Formula & Space group & System & Functional & Remark & Result & experimental value \\
\hline
Ca2LaTaO6 & R-3 & - & LDA (VWN) & - & calculated smallest direct gap 3.912 eV & - \\
orthorhombic PdSr$_{2}$O$_{3}$ & Immm & - & PET-OMat-S (machine-learned potential) & - & volume 16 Å³ per atom & volume 15.10 Å³/atom (diffraction) \\
orthorhombic TaScN$_{2}$O & Ima2 & - & r2SCAN meta-GGA & - & lowest optical phonon at the zone centre (negative if imaginary) -40.10 cm⁻¹; mean electronic relative permittivity 9.259; long-wavelength refractive index (mean over directions) 3.043 & - \\
trigonal Ga$_{3}$In$_{3}$As$_{4}$Sb$_{2}$ & P3m1 & - & N12 & - & energy of formation -0.1 eV per atom & - \\
rhombohedral MgSi$_{2}$ & R-3m & on the lattice of MgGe2 & DFT (PBEsol) & - & density of states within about 0.2 eV of the Fermi level 0.296 states/eV per atom; mean Fermi velocity 7.227 10⁵ m/s; Drude plasma energy (mean over directions) 4.763 eV; Drude plasma energy (in the basal plane) 4.060 eV; Drude plasma energy (along c) 5.924 eV; resistivity times mean free path, ρλ (mean over directions) 17.45 10⁻¹⁶ Ω m² & - \\
orthorhombic InSc$_{4}$YN$_{6}$ & Pmmm & - & AM05 & doubtful: it includes the strain energy of another functional's geometry & energy of formation -1.5 eV per atom & - \\
tetragonal Ni$_{2}$PtCoFe$_{2}$ & P4mm & -2.4% biaxial strain in the (110) plane & r2SCAN meta-GGA & - & density of states within about 0.2 eV of the Fermi level 0.827 states/eV per atom; spin polarisation near the Fermi level -65.13 %; largest spin moment on one atom 3.067 μB; energy relative to the unstrained cell 7.048 meV/atom; mean in-plane stress, positive in tension -4.094 GPa & - \\
orthorhombic Ni$_{2}$Nb$_{2}$SiGe & Imma & - & TM & - & volume 14 Å³ per atom & - \\